Q: What does GW (G₀W₀@HSE06) give for Ge₂PN₃ (P2₁)?
A: The onset energy of strong light absorption (abs. coeff. 10/μm) is 2.937 eV, the power reflection coefficient at 589 nm is 26.20 %, the RI at 589 nm is 3.097, the 589 nm extinction coefficient is 0.000, the RI at 193 nm is 2.490 and the 193 nm extinction coefficient is 1.719.

Task: estimate the HSE result for Mg2GeO4 (I4/mmm).
Answer: onset energy of strong light absorption (abs. coeff. 10/μm) 6.440 eV, power reflection coefficient at 589 nm 7.302 %, RI at 589 nm 1.741, 589 nm extinction coefficient 0.000, RI at 193 nm 1.999 and 193 nm extinction coefficient 0.149
When Mg2GeO4 (Fd-3m) is measured, the refractive index is 1.769 (powder, at 589 nm, grain immersion in white light).

Q: What does MGGAC give for CuYS2 (P-4m2)?
A: The onset energy of strong light absorption (abs. coeff. 10/μm) is 2.585 eV, the power reflection coefficient at 589 nm is 24.57 %, the RI at 589 nm is 2.966, the 589 nm extinction coefficient is 0.025, the RI at 193 nm is 2.178 and the 193 nm extinction coefficient is 1.247.

Q: What does HSE give for Ba2CoZnO2S2 (P3m1) (on the lattice of Sr2CoZnO2S2)?
A: The onset energy of strong light absorption (abs. coeff. 10/μm) is 4.430 eV, the power reflection coefficient at 589 nm is 13.63 %, the RI at 589 nm is 2.171, the 589 nm extinction coefficient is 0.000, the RI at 193 nm is 2.596 and the 193 nm extinction coefficient is 0.697.

Q: What does MGGAC give for SnTiF6 (Fm-3m)?
A: The onset energy of strong light absorption (abs. coeff. 10/μm) is 4.275 eV, the power reflection coefficient at 589 nm is 6.926 %, the RI at 589 nm is 1.714, the 589 nm extinction coefficient is 0.000, the RI at 193 nm is 2.198 and the 193 nm extinction coefficient is 1.695.

Task: estimate the TASK result for Al₂GeS (I4̄2d).
Answer: onset energy of strong light absorption (abs. coeff. 10/μm) 3.160 eV, power reflection coefficient at 589 nm 24.46 %, RI at 589 nm 2.957, 589 nm extinction coefficient 0.000, RI at 193 nm 1.918 and 193 nm extinction coefficient 2.231

Q: What does HSE06+D3(BJ) give for Hf2SnS4Se2 (P3m1) (+1.5% biaxial strain in the (0001) plane)?
A: The onset energy of strong light absorption (abs. coeff. 10/μm) is 2.595 eV, the power reflection coefficient at 589 nm is 27.29 %, the RI at 589 nm is 3.188, the 589 nm extinction coefficient is 0.007, the RI at 193 nm is 2.473 and the 193 nm extinction coefficient is 1.712.

Task: estimate the r²SCAN result for SrN6 (P21/m) (+1% uniaxial strain along [100]).
Answer: onset energy of strong light absorption (abs. coeff. 10/μm) 4.754 eV, power reflection coefficient at 589 nm 11.65 %, RI at 589 nm 2.037, 589 nm extinction coefficient 0.000, RI at 193 nm 1.055 and 193 nm extinction coefficient 2.540

Q: What does HSE give for Sn₃HfS₃Se₅ (P3m1) (+2% biaxial strain in the (0001) plane)?
A: The onset energy of strong light absorption (abs. coeff. 10/μm) is 2.299 eV, the power reflection coefficient at 589 nm is 31.61 %, the RI at 589 nm is 3.550, the 589 nm extinction coefficient is 0.247, the RI at 193 nm is 2.362 and the 193 nm extinction coefficient is 2.285.

Task: estimate the GGA-PBEsol result for PbCu₃InS₄ (Ama2) (on the lattice of BaCu3InS4).
Answer: onset energy of strong light absorption (abs. coeff. 10/μm) 1.418 eV, power reflection coefficient at 589 nm 38.17 %, RI at 589 nm 3.570, 589 nm extinction coefficient 1.487, RI at 193 nm 1.608 and 193 nm extinction coefficient 2.109

Task: estimate the mTASK result for Bi₂Ge₂O₇ (C2/m).
Answer: onset energy of strong light absorption (abs. coeff. 10/μm) 4.971 eV, power reflection coefficient at 589 nm 10.39 %, RI at 589 nm 1.952, 589 nm extinction coefficient 0.000, RI at 193 nm 2.462 and 193 nm extinction coefficient 0.727

Task: estimate the HSE result for NaHSe (Cc).
Answer: onset energy of strong light absorption (abs. coeff. 10/μm) 5.008 eV, power reflection coefficient at 589 nm 8.015 %, RI at 589 nm 1.790, 589 nm extinction coefficient 0.000, RI at 193 nm 2.409 and 193 nm extinction coefficient 0.822

Task: estimate the r²SCAN+D3(BJ) result for Ga5H9 (I4mm) (at 1 GPa).
Answer: onset energy of strong light absorption (abs. coeff. 10/μm) 3.031 eV, power reflection coefficient at 589 nm 17.72 %, RI at 589 nm 2.454, 589 nm extinction coefficient 0.000, RI at 193 nm 1.496 and 193 nm extinction coefficient 1.501

Q: What does HSE give for Ga₂YB₂N₅ (R3m)?
A: The onset energy of strong light absorption (abs. coeff. 10/μm) is 3.405 eV, the power reflection coefficient at 589 nm is 18.99 %, the RI at 589 nm is 2.545, the 589 nm extinction coefficient is 0.000, the RI at 193 nm is 2.597 and the 193 nm extinction coefficient is 0.978.

Task: estimate the SCAN result for Al3GaN4 (Pm-3m).
Answer: onset energy of strong light absorption (abs. coeff. 10/μm) 6.056 eV, power reflection coefficient at 589 nm 15.85 %, RI at 589 nm 2.323, 589 nm extinction coefficient 0.000, RI at 193 nm 3.111 and 193 nm extinction coefficient 0.296

Task: estimate the HSE result for Sr₂ZrO₂Te₂ (I4/mmm).
Answer: onset energy of strong light absorption (abs. coeff. 10/μm) 2.600 eV, power reflection coefficient at 589 nm 24.16 %, RI at 589 nm 2.901, 589 nm extinction coefficient 0.286, RI at 193 nm 2.678 and 193 nm extinction coefficient 1.363

Task: estimate the r²SCAN result for Ga₂SiSe (I4̄2d) (+3% shear strain between [100] and [001]).
Answer: onset energy of strong light absorption (abs. coeff. 10/μm) 2.052 eV, power reflection coefficient at 589 nm 40.81 %, RI at 589 nm 4.453, 589 nm extinction coefficient 0.600, RI at 193 nm 1.309 and 193 nm extinction coefficient 2.567

Q: What does r²SCAN give for SiO₂ (P6₃22) (-1.6% uniaxial strain along [11-20])?
A: The onset energy of strong light absorption (abs. coeff. 10/μm) is 8.515 eV, the power reflection coefficient at 589 nm is 3.410 %, the RI at 589 nm is 1.453, the 589 nm extinction coefficient is 0.000, the RI at 193 nm is 1.564 and the 193 nm extinction coefficient is 0.000.
Experiment gives unstrained SiO2 (α-quartz, P3121) a refractive index of 1.5442 (at 589.2 nm).

Q: What does HSE give for K₂Cu₂TiSe₄ (C222)?
A: The onset energy of strong light absorption (abs. coeff. 10/μm) is 3.036 eV, the power reflection coefficient at 589 nm is 18.81 %, the RI at 589 nm is 2.531, the 589 nm extinction coefficient is 0.000, the RI at 193 nm is 2.189 and the 193 nm extinction coefficient is 1.207.

Q: What does evGW0@PBEsol give for HfSn₂PtS₈ (P3m1) (+1.2% biaxial strain in the (0001) plane)?
A: The onset energy of strong light absorption (abs. coeff. 10/μm) is 2.389 eV, the power reflection coefficient at 589 nm is 30.86 %, the RI at 589 nm is 3.497, the 589 nm extinction coefficient is 0.089, the RI at 193 nm is 2.539 and the 193 nm extinction coefficient is 1.852.

Task: estimate the r²SCAN+D3(BJ) result for B₃N₂P (Fmm2) (at 3 GPa).
Answer: onset energy of strong light absorption (abs. coeff. 10/μm) 2.477 eV, power reflection coefficient at 589 nm 27.37 %, RI at 589 nm 3.194, 589 nm extinction coefficient 0.014, RI at 193 nm 1.688 and 193 nm extinction coefficient 0.937

Q: What does r²SCANh give for zircon-type ScVO4 (I41/amd)?
A: The onset energy of strong light absorption (abs. coeff. 10/μm) is 4.768 eV, the power reflection coefficient at 589 nm is 14.59 %, the RI at 589 nm is 2.236, the 589 nm extinction coefficient is 0.000, the RI at 193 nm is 2.568 and the 193 nm extinction coefficient is 1.011.

Q: What does HSE give for ordered Mg₀.₈Hg₀.₂Se (R3̄m) (on the lattice of Mg4HgS5)?
A: The onset energy of strong light absorption (abs. coeff. 10/μm) is 3.424 eV, the power reflection coefficient at 589 nm is 23.26 %, the RI at 589 nm is 2.862, the 589 nm extinction coefficient is 0.038, the RI at 193 nm is 3.174 and the 193 nm extinction coefficient is 2.015.

Task: estimate the HSE result for InAl5P2As4 (P3m1) (-1% biaxial strain in the (0001) plane).
Answer: onset energy of strong light absorption (abs. coeff. 10/μm) 3.413 eV, power reflection coefficient at 589 nm 25.30 %, RI at 589 nm 3.024, 589 nm extinction coefficient 0.005, RI at 193 nm 1.974 and 193 nm extinction coefficient 2.822